At the PBE+D3(BJ) level, a two-dimensional structure of GaInSSe (space group R3m) (thickness 1 layer) shows an ionization potential of 5.83 eV. At the DFT-PBEsol level, Cl substituting for O (site 6 of 6) in Ba2SrTi3O9 (space group P4mm) (11.1% Cl) shows a unit-cell edge length a of 3.972 Å, a c-axis length of 13.30 Å, a ⟨dNN⟩ at the dopant site of 2.655 Å and a relative change in volume per atom of 12.20 %. According to MACE-MPA-0 (machine-learned potential), CsRbO (space group F-43m) has a mixing energy relative to Rb2O and Cs2O in the Fm-3m structure of 21.82 meV atom⁻¹. According to PET-OMat-S (machine-learned potential), Ga3Al2BN6 (space group P3m1) has a speed of sound (shear waves, polycrystal) of 5.150 km s⁻¹ and a Debye temperature (elastic) of 781.5 K. At the DFT-PBE level, the (0 1 0) surface plane of AlBNP (space group Cm) (4.6 Å thin film) shows a N(E) within ~0.2 eV of EF of 0.303 states/eV per atom. At the PET-MAD-S 1.6 (machine-learned potential) level, ZnPdIr2B2 (space group Cc) shows an E_f of -0.37 eV/atom. At the DFT (r2SCAN) level, the (1 1 0) surface plane of CuAl (space group P4/mmm) (7.9 Å thin film) shows a N(E) within ~0.2 eV of EF of 0.431 states/eV per atom. At the DFT-PBE level, the (1 0 0) surface plane of Sn2NiPd (space group Pmn2_1) (7.7 Å thin film) shows an E_vac − EF of 4.36 eV. At the GLLB-SC level, Ge4SeS3 (space group R3m) shows a CBM effective mass of 0.32 m₀. According to DFT (r2SCAN), the P_i (q = 0) defect in CdNaP (space group P6_3mc) (supercell of 24 atoms) has a total magnetization of the cell of 1 μ_B and a highest spin moment of any atom of 0.173 μ_B. According to SevenNet-l3i5 (machine-learned potential), ruthenium oxide (space group P4_2/mnm) has a mean atomic volume of 10.8 Å³/atom. When RuO2 (P42/mnm) is measured, the volume is 10.45 Å³/atom (diffraction). According to AM05, NbLi4KO5 (space group P-1) has a computed widest gap in the density of states around EF of 3.969 eV and a computed highest occupied to lowest unoccupied eigenvalue gap of 3.969 eV. According to PBE+D3(BJ), a sheet of WMoSe4 (space group Pmma) (1 layer) has an ionization potential of 5.17 eV. At the SCAN level, the (0 1 0) surface plane of GaIn4P4As (space group Cm) (4.1 Å thin film) shows an electron affinity χ of 3.65 eV. According to DFT-PBEsol, YAl2 (space group Fd-3m) has a unit-cell edge length a of 7.808 Å. In experiments on it, a = 7.864 Å (X-ray diffraction). According to DFT-PBE, the Va_Pt (q = 0) defect in PtZrSi (space group Pnma) (supercell of 24 atoms) has an average outward displacement of the defect's nearest neighbors of -0.082 Å and a maximum change in position of a host atom of 0.107 Å. According to DFT (r2SCAN), a slab model of the (11-20) surface of TaVC2 (~9 Å thick ({110} of the parent cubic lattice), outermost V replaced by W) has a N(E) within ~0.2 eV of EF of 0.409 states/eV per atom. According to DFT-PBEsol, the Va_O (q = 0) defect (next to 2 Ge and 1 Si) in GeSiO4 (space group P2_1/c) (36-atom supercell, elemental reference states) has a formation energy E_f of 5.05 eV. At the PBE0 level, the Va_Pt (q = 0) defect in yttrium platinum bismuthide (space group F-43m) (supercell of 24 atoms) (remark: doubtful: the k-mesh, or the interpolation on it, may be too coarse) shows a computed widest gap in the density of states around EF of 0.610 eV and a computed highest occupied to lowest unoccupied eigenvalue gap of 0.610 eV. At the hybrid DFT (HSE06) level, indium(III) antimonide shows a computed energy gap of 0.22 eV. As measured, InSb (F-43m) has a band gap of 0.17 eV (zincblende, 300 K). At the PBE0 level, the (1 0 0) surface plane of InScY2N4 (space group I4/mmm) (11.9 Å thin film) shows a computed energy gap of 1.92 eV. At the r²SCAN+D3(BJ) level, the (0 1 0) surface plane of gallium (space group Cmce) (15.3 Å thin film) shows a computed energy gap of 0.00 eV. When bulk Ga (Cmce) is measured, the band gap is 0 eV (a metal, no gap). According to r²SCAN+rVV10, the (110) surface of Pt (space group Fm-3m) (15.2 Å film) has a computed energy gap of 0.00 eV. Experimentally, bulk Pt (Fm-3m) has a band gap of 0 eV (a metal, no gap). According to PBE0, GaIn2Sc3N6 (space group C2/m) has a computed energy gap of 3.75 eV.